* Ti3TaC2 [P63/mmc], N substituting for C, 1 in 16: SevenNet-0 (machine-learned potential) substitutional energy -1.9 eV
* monoclinic PtZrSe4 [C2/m], 2D sheet, thickness 1 layer: LDA ionization potential 5.5 eV
* coesite (SiO2): SevenNet-l3i5+D3(BJ) (machine-learned potential) volume per atom 12 Å^3/atom [measured: volume 11.39 Å³/atom (diffraction)]
* tetragonal Cu4Au2Pt [I4/mmm], neutral Cu_i, pure-element reservoirs, 28-atom supercell: OFR2 (remark: doubtful: it includes the strain energy of another functional's geometry) formation energy -0.4 eV
* cubic TiSrO3, Au_Ti, Au doping level: 12.5%: HSE06 (remark: doubtful) net magnetic moment of the simulation cell (spin only) 0.250 Bohr magnetons, maximum local spin moment 0.139 Bohr magnetons
* hexagonal AlAg3 [P-6m2]: BLYP calculated energy band gap 0.0 eV
* tetragonal Co2YGe2 [P4/nmm]: MACE-MPA-0 (machine-learned potential) formation energy from the elements -0.6 eV atom⁻¹
* monoclinic Sc6Te3SeS2 [C2/m], Cl_S, Cl doping level: 16.7%: r2SCAN density of states N(E) averaged over approximately E_F ± 0.4 eV 0.414 states/eV per atom